When ZrPtS4 in P2/m (-0.5% uniaxial strain along [001]) is calculated with rVV10, the volume is 21.1 Å³ per atom. We ran HSE12 on Ta2RuGe2 in P4/mbm and found that its volume is 15.7 Å³ per atom. When IrCu15 in P-6m2 is calculated with SevenNet-0 (machine-learned potential), the volume is 12.0 Å³ per atom. We ran GGA-PBEsol on Zr2Ta5 in I4/mmm and found that its volume is 18.9 Å³ per atom. We ran GGA-PBEsol on Ni4B in R-3m and found that its volume is 9.9 Å³ per atom. We ran GGA-PBEsol on Ag2CuSn in Fm-3m (at 4 GPa) and found that its volume is 16.4 Å³ per atom. We ran WC on Pb4SbAsBr2 in I-4m2 and found that its volume is 31.7 Å³ per atom. We ran HSE06+D3 on GeBr4 in C2/c (at 8 GPa) and found that its volume is 24.7 Å³ per atom. Experimentally, GeBr4 (P21/c) at ambient pressure has a volume of 34.68 Å³/atom (93 K, diffraction). We ran rigid-ion Morse (force field) on Mg2Zn5O7 in Imm2 and found that its volume is 11.8 Å³ per atom. We ran HSE on LaCa6 in R-3 and found that its volume is 43.3 Å³ per atom. When 3R-cuprous aluminate (+2% strain applied along the [0001] axis) is calculated with r²SCAN, the volume is 10.0 Å³ per atom. In the lab, unstrained CuAlO2 (R-3m) shows a volume of 10.04 Å³/atom (diffraction). When Ti3GaN2 in P63/mmc (at 7.5 GPa) is calculated with HISS, the volume is 11.1 Å³ per atom.